{"compound": "tetragonal LuIrSi3", "space_group": "I4mm", "method": "HSE", "average volume per atom [Å³ per atom]": 17}
{"compound": "tetragonal Rb2Ca2SbBi", "space_group": "P4mm", "method": "HISS+SOC", "elastic modulus C33 [GPa]": 29.13, "elastic modulus C44 [GPa]": 6.54, "Voigt-Reuss-Hill Poisson ratio ν_VRH": 0.270, "longitudinal wave speed c_L in a polycrystal [km/s]": 2.865, "transverse elastic wave velocity in the polycrystal [km/s]": 1.609, "Debye temperature from elastic constants [K]": 153.1}
{"compound": "tetragonal VCo3Al2", "space_group": "P4/mmm", "system": "+2.4% uniaxial deformation along [001]", "method": "HSE", "remark": "doubtful", "average volume per atom [Å³ per atom]": 12}
{"compound": "orthorhombic SnGeSi2O8", "space_group": "Cmm2", "method": "HSE", "formation energy [eV/atom]": -2.1}
{"compound": "rhombohedral Ni2Ru3", "space_group": "R-3m", "method": "LDA", "remark": "doubtful: it includes the strain energy of another functional's geometry", "formation energy [eV/atom]": 0.2}
{"compound": "monoclinic potassium hexabromohafnate (K2HfBr6)", "space_group": "C2/m", "method": "GAM", "remark": "doubtful", "electron effective mass m* [mₑ]": 1.94}
{"compound": "hexagonal Al5C3N", "space_group": "P6_3mc", "system": "+1% axial strain along [11-20] at fixed cross-section", "method": "GGA-PBEsol", "remark": "without LO-TO splitting", "highest-frequency Γ mode without LO–TO splitting [cm⁻¹]": 861, "lab value": "unstrained Al5C3N (P63mc): highest zone-centre phonon 855 cm⁻¹ (powder, Raman backscattering)"}
{"compound": "monoclinic AlB3N3As", "space_group": "Pm", "method": "SevenNet-l3i5 (machine-learned potential)", "G_Hill [GPa]": 51.19, "isotropic Young's modulus in the Voigt–Reuss–Hill (VRH) scheme [GPa]": 135.8, "Voigt-Reuss-Hill Poisson ratio ν_VRH": 0.326, "longitudinal wave speed c_L in a polycrystal [km/s]": 7.584, "transverse elastic wave velocity in the polycrystal [km/s]": 3.851, "Debye temperature from elastic constants [K]": 584.9}
{"compound": "monoclinic PtNiSe4", "space_group": "P2/m", "system": "constrained to the PtNiS4 lattice", "method": "PBEsol+DMFT", "largest long-lived d-shell local moment in the paramagnetic state [μ_B]": 0.084, "max. instantaneous d moment [μ_B]": 0.961, "quasiparticle mass enhancement": 1.080}
{"compound": "Zr3Rh2In3", "space_group": "P-62m", "method": "PBEsol+DMFT", "largest long-lived d-shell local moment in the paramagnetic state [μ_B]": 0.033, "max. instantaneous d moment [μ_B]": 1.230, "quasiparticle mass enhancement": 1.026}
{"compound": "In5PAs4", "space_group": "I-4m2", "system": "+1.2% biaxial strain in the (001) plane", "method": "GGA-PBEsol", "remark": "without LO-TO splitting", "highest-frequency Γ mode without LO–TO splitting [cm⁻¹]": 294}
{"compound": "AcScTeO6", "space_group": "P312", "system": "+2% uniaxial strain along [0001]", "method": "r²SCAN", "frequency of the lowest Γ-point optical mode (negative values denote imaginary frequencies) [cm⁻¹]": 100.5}
{"compound": "trigonal LiSnP", "space_group": "P3m1", "method": "r²SCAN", "remark": "doubtful: it includes the strain energy of another functional's geometry", "formation energy [eV/atom]": -0.4}
{"compound": "gamma′-Pt3Al", "system": "under biaxial strain of -3.6% in the (001) plane", "method": "r²SCAN", "mean density of states in a window of roughly ±0.2 eV centred on E_F [states/eV per atom]": 0.628, "average Fermi velocity [10⁵ m/s]": 4.061, "elastic strain energy [meV atom⁻¹]": 49.47, "average in-plane normal stress (+ tensile, − compressive) [GPa]": -15.89}
{"compound": "trigonal MgZn2F6", "space_group": "P-31m", "method": "GGA-PBEsol", "electron effective mass m* [mₑ]": 0.48}
{"compound": "FeB-type hafnium monosilicide", "system": "+2.25% shear, axes [010] and [100]", "method": "PET-MAD-S 1.6 (machine-learned potential)", "remark": "without LO-TO splitting", "highest-frequency Γ mode without LO–TO splitting [cm⁻¹]": 420}